Simulation summary

According to HSE06+D3(BJ), Li4H16As3PC4O12 [P1, triclinic] (remark: doubtful: the cell isn't fully relaxed) has a computed smallest direct gap of 6.718 eV. At the hybrid DFT (HSE06) level, magnesium hexafluorozirconate [P4/mmm, tetragonal] (67% unlike-species pairs, P4/mmm ordering) shows a calculated density of 2.927 g/cc and an average distance from each atom to its closest neighbor of 1.998 Å. At the WC+U level, Sr2CuCrO3S [Pmmn] (spins parallel) shows a net magnetic moment μ of 0.38 Bohr magnetons per atom. At the MACE-MPA-0+D3(BJ) (machine-learned potential) level, IGZO [R3m, rhombohedral] shows a V/N of 12.0 Å³ per atom. In the lab, C14H16Cu2N8S4 (P-1) at ambient pressure shows a volume of 11.05 Å³/atom (100 K, diffraction). At the CHGNet 0.3.0+D3(BJ) (machine-learned potential) level, C14H16Cu2N8S4 [P-1] (at 1 GPa) shows a V/N of 9.2 Å³ per atom. According to DFT (PBEsol), NbPd [P4/mmm, tetragonal] (remark: doubtful: the cell isn't fully relaxed) has a reflectance at 589 nm of 46.01 %, an index of refraction at 589 nm of 3.003, an imaginary refractive index (589 nm) of 2.495, an index of refraction at 193 nm of 2.304 and an imaginary refractive index (193 nm) of 2.116. At the DFT (PBEsol) level, CsNpCuS3 [Cmcm, orthorhombic] (+3% axial strain in the [010] direction) shows a near-Fermi-level density of states (DOS, window half-width ≈ 0.4 eV) of 0.996 states/eV per atom, a spin polarization near the Fermi level of 99.99 %, a largest atomic spin magnetic moment of 2.922 μ_B, a strain energy Es of 2.749 meV/atom and a longitudinal stress in uniaxial tension (+) or compression (−) of 1.203 GPa. According to SCAN, ZnSnSeTe [P3m1] (remark: doubtful: it includes the strain energy of another functional's geometry) has a heat of formation of -0.33 eV per atom. According to DFT-LDA, HfPdNi2Si4 [Pm, monoclinic] (-2.4% axial strain in the [001] direction) has a near-Fermi-level density of states (DOS, window half-width ≈ 0.2 eV) of 0.399 states/eV per atom. According to DFT (r2SCAN), Cd3HgSeTe3 [P3m1, trigonal] has a stiffness matrix element C13 of 28.76 GPa, a stiffness matrix element C33 of 72.80 GPa, a stiffness matrix element C44 of 11.69 GPa, a νH of 0.353, a longitudinal sound speed in the polycrystalline material of 3.146 km/s and a vt (polycrystal) of 1.501 km/s. According to PBEsol+DMFT, CoPd2PtTe6 [R-3, rhombohedral] has a largest long-lived d-shell local moment in the paramagnetic state of 0.203 μ_B, a highest instantaneous on-site magnetic moment of the d electrons of 1.370 μ_B and a quasiparticle mass renormalisation of 1.120. At the DFT (PBEsol) level, MgTi2B6 [P6/mmm, hexagonal] shows a computed Eg of 0.00 eV.